First-principles data

At the DFT-LDA level, a neutral native magnesium interstitial in MgGeNb2O8 (Cm, #8) (36-atom cell) shows a net spin moment of the cell of 0.000 μB and a largest spin moment on one atom of 0.000 μB.
According to r2SCAN meta-GGA, the (110) face of ZrCs2Cl6 (Fm-3m, #225) (14.6 Å film) has an electron affinity of 3.50 eV.
At the r2SCAN meta-GGA level, the (010) face of Al2In3P4As (Imm2, #44) (8.1 Å film) shows a calculated band gap of 1.39 eV.
According to r2SCAN meta-GGA, the (10-11) face of PtRu (R-3m, #166) (9.3 Å film) has a calculated band gap of 0.00 eV.
At the HSE06 hybrid DFT level, the (11-20) surface of Co2AgAl (P-6m2) (8.0 Å film) (remark: doubtful: it includes the strain energy of another functional's geometry) shows a surface energy of 1.37 J/m2.
According to DFT (PBEsol), a neutral B interstitial in Ga3BP4 (Amm2) (32-atom cell, from the pure elements) has a formation energy of 1.58 eV.
At the DFT (PBEsol) level, the neutral nitrogen vacancy (site 3 of 3) in Nb5ZrN6 (P-6m2, #187) (48-atom cell, from the pure elements) shows a formation energy of 3.20 eV.
According to HSE06 hybrid DFT, the (110) face of Hf5CN4 (C2/m, #12) (6.0 Å film) has a calculated band gap of 0.00 eV.
According to SOGGA11, lanthanum incorporated on the strontium sublattice in Ni2SrSi2N (I4/mmm, #139) (1 in 5) (remark: doubtful: it includes the strain energy of another functional's geometry) has a substitution energy of -1.21 eV.
At the DFT (PBEsol) level, the neutral indium vacancy (site 1 of 4) in AlIn2P2As (P3m1, #156) (48-atom cell, from the pure elements) (remark: doubtful) shows a formation energy of 2.85 eV.
At the DFT (PBEsol) level, Zn4Mg4S3O2SeTe2 (Pmm2, #25) shows a formation energy of -1.03 eV/atom.
At the DFT (PBEsol) level, the neutral lutetium vacancy in LuF3 (Pm-3m, #221) (32-atom cell) shows a net spin moment of the cell of 3 μB and a largest spin moment on one atom of 0.445 μB.
At the r2SCAN meta-GGA level, the (010) surface of La6PtSe5 (C2/m) (19.1 Å film) shows a mean distance to the nearest neighbour of 2.982 Å, a distance between the film's outermost nuclei of 17.44 Å and a shortest distance between two atoms of 2.847 Å.
According to HSE06 hybrid DFT, Mn substituting for Ga (next to 3 N and 1 P) in Ga3N2P (R3) (1 in 24) has a calculated widest gap near the Fermi level of 0.662 eV, a calculated gap between filled and empty levels of 0.662 eV, a net spin moment of the cell of 4 μB and a largest spin moment on one atom of 3.935 μB.
At the DD-r²SCANH level, Ta2O5 (Cmmm, #65) shows a calculated widest gap near the Fermi level of 4.085 eV and a calculated gap between filled and empty levels of 4.085 eV. In the lab, Ta2O5 (phase not stated) shows a band gap of 4.0 eV.
At the HSE06 hybrid DFT level, kesterite SnZnCu2Se4 shows a calculated gap between filled and empty levels of 0.876 eV.
At the DFT (PBEsol) level, a neutral manganese-on-gallium antisite defect in GaZnMn4C2 (P-6m2, #187) (32-atom cell, from the pure elements) shows a formation energy of 1.42 eV.
At the r2SCAN meta-GGA level, a neutral Se-on-Sn antisite (next to 4 Se and 2 Te) in Sn2Ge3Se4Te (Cm) (30-atom cell, from the pure elements) (remark: doubtful: it includes the strain energy of another functional's geometry) shows a formation energy of 1.47 eV.
At the TM level, the (001) surface of RbInPo (Cmcm) (8.3 Å film) (remark: doubtful: it includes the strain energy of another functional's geometry) shows a surface energy of 0.33 J/m2.
At the TASK level, FeYF6 (Fm-3m, #225) shows a magnetic moment of 0.62 μB/atom.
At the DFT-LDA level, a freestanding sheet of Si2Se (Cmcm, #63) (1 layer) shows a formation energy of -0.11 eV/atom.
According to r2SCAN meta-GGA, NiSrS2O (Cmcm, #63) has a mean distance from S to its 2 nearest neighbours of 2.387 Å.
At the DFT (PBEsol) level, the neutral platinum vacancy (6-fold site) in Pt8LaBaB2 (P6/mmm, #191) (36-atom cell) shows a density of states within about 0.4 eV of the Fermi level of 0.396 states/eV per atom.
According to GW (G0W0@HSE06), zinc-blende BP has an onset of strong absorption (10 per μm) of 4.475 eV, a reflectance at 589 nm of 24.11 %, a refractive index at 589 nm of 2.930, an extinction coefficient at 589 nm of 0.000, a refractive index at 193 nm of 4.659 and an extinction coefficient at 193 nm of 1.240. Experiment gives it a refractive index of 3.32 (at 488 nm, 298 K, Brewster angle).
According to HSEsol, SnBaS3 (Pnma, #62) has an onset of strong absorption (10 per μm) of 2.818 eV, a reflectance at 589 nm of 25.09 %, a refractive index at 589 nm of 3.001, an extinction coefficient at 589 nm of 0.130, a refractive index at 193 nm of 2.637 and an extinction coefficient at 193 nm of 2.520.
According to PET-OMat-S (machine-learned potential), PdMg2 (I4/mcm, #140) has a lowest optical phonon at the zone centre (negative if imaginary) of 104.8 cm⁻¹.
At the PET-OMAD-S (machine-learned potential) level, the (110) face of CsCl-type CsH (Pm-3m, #221) (7.9 Å film) shows a surface energy of 0.18 J/m2.
At the r2SCAN meta-GGA level, Ag2BaGeS4 (I222, #23) shows a volume of 23.9 Å³/atom. As measured, Ag2BaGeS4 (I-42m) has a volume of 23.36 Å³/atom (diffraction).
According to DFT (PBEsol), Sb substituting for Ti in B11 TiAg (P4/nmm) (1 in 16) has a density of states within about 0.4 eV of the Fermi level of 0.619 states/eV per atom.
According to r2SCAN meta-GGA, the (11-20) face of AlPd4YMg2 (R-3m, #166) (6.8 Å film) has a density of states within about 0.2 eV of the Fermi level of 0.453 states/eV per atom.
At the r2SCAN meta-GGA level, rhodium incorporated on the iridium sublattice in Ir2SrO6 (P-31m, #162) (1 in 6) (remark: doubtful) shows a lattice constant a of 5.287 Å, a lattice constant c of 5.224 Å, a mean distance from the doped site to its 6 nearest neighbours of 1.978 Å and a change in volume per atom of -0.243 %.
At the r²SCAN-L level, a neutral yttrium-on-palladium antisite defect (3-fold site) in Pd6Y2P3 (P31m, #157) (33-atom cell, from the pure elements) (remark: doubtful: it includes the strain energy of another functional's geometry) shows a formation energy of 0.08 eV.